Simulation summary

## Ba1 C2 (No. 139), using the SrC2 cell parameters
GGA-PBE results
remark: without LO-TO splitting
highest-frequency Γ mode without LO–TO splitting: 1914 1/cm
expt.: unstrained Ba1 C2 (I4/mmm): highest zone-centre phonon = 1831 cm⁻¹ (powder, Raman)

## Hf1 O8 Si1 Sn2 (No. 3)
SevenNet-0 (machine-learned potential) results
remark: without LO-TO splitting
highest-frequency Γ mode without LO–TO splitting: 757 1/cm

## Cl6 Cs2 Li1 Lu1 (No. 166)
SevenNet-l3i5 (machine-learned potential) results
remark: without LO-TO splitting
highest-frequency Γ mode without LO–TO splitting: 296 1/cm

## ordered Ga0.5Al1.5BN3 (No. 156)
PET-MAD-S 1.6 (machine-learned potential) results
remark: without LO-TO splitting
highest-frequency Γ mode without LO–TO splitting: 1200 1/cm